Computed values

| formula | space group | case | method | remark | result | measured |
|---|---|---|---|---|---|---|
| BaSrHfTiO6 | Pmm2, No. 25 | - | GGA-PBE | - | effective mass of electrons 0.70 m₀ | - |
| TaC | P-6m2, No. 187 | on the lattice of WC | GGA-PBE | - | calculated energy band gap 0.00 eV | - |
| ordered In0.8Al0.2P | Imm2, No. 44 | at 2 GPa | HSE06@PBE | - | calculated direct band gap 1.725 eV | In0.8Al0.2P (P63mc): band gap = 1.8 eV (nanostructure, 300 K, broad cathodoluminescence peak assigned to the shell) |
| double perovskite Ba2ZnMoO6 | - | at 16 GPa | GGA-PBEsol | - | mean atomic volume 12.0 Å3/atom | - |
| Hf2GeSiO8 | C2/m, No. 12 | - | LAK | - | effective mass of electrons 0.44 m₀ | - |
| α-GeTe | R3m, No. 160 | - | rVV10 | - | mean atomic volume 29.3 Å3/atom | GeTe (Fm-3m): volume = 27.16 Å³/atom (diffraction) |
| IrAgCd4Al2 | R3m, No. 160 | at 10 GPa | GGA-PBE | - | density of states within about 0.2 eV of the Fermi energy 0.365 states/eV per atom | - |
| SnSi2O6 | C2 | +2% uniaxial strain along [001] | GGA-PBEsol | - | effective mass of electrons 0.57 m₀ | - |
| MgGeN2 | P3m1 | +0.5% biaxial strain in the (0001) plane | GGA-PBEsol | doubtful | minimum first-shell distance around N 1.760 Å | - |
| Sb2S3 | R-3m, No. 166 | - | PET-MAD-S 1.6+D3(BJ) (machine-learned potential) | - | lowest zone-center optical phonon frequency (negative if imaginary) 52.82 cm⁻¹ | - |
| LaLuO3 | P3m1 | - | GGA-PBE | - | heat of formation -3.48 eV per atom | - |
| Cs2Zn3N2Se | P6/mmm, No. 191 | - | GGA-PBE | - | heat of formation -0.17 eV per atom | - |
| In2PI | R-3m, No. 166 | at 4.5 GPa | revPBE+D3(BJ) | - | calculated energy band gap 0.00 eV | - |
| Hf2TaC3 | P-3m1 | - | PET-OMAD-S (machine-learned potential) | without LO-TO splitting | highest-frequency Γ mode without LO–TO splitting 658 cm⁻¹ | - |
| B1 LaSb | - | +2% biaxial strain in the (001) plane, other dimensions held | vdW-DF2 | doubtful | density of states within about 0.2 eV of the Fermi energy 0.083 states/eV per atom | - |
| Ta2NbAl9 | C2/m, No. 12 | - | r²SCAN | - | mean atomic volume 15.6 Å3/atom | - |